DFT results

Li3PrSb2(10-10) surface (P-3m1, no. 164), 3.9-Å-thick slab by MGGAC => EA 2.9 eV
CsPbSe3 (P-1, no. 2) by r2SCAN => mean atomic volume 39 Å3/atom
Pb2TeO5 (C2/m, no. 12) by r2SCAN => mean atomic volume 18 Å3/atom; vs measured: Pb2TeO5 (Cc): volume 14.62 Å³/atom (diffraction)
Mo3Ge2Si4 (I4/mmm, no. 139) by PET-OMat-S (machine-learned potential) => ΔE_f -0.3 eV per atom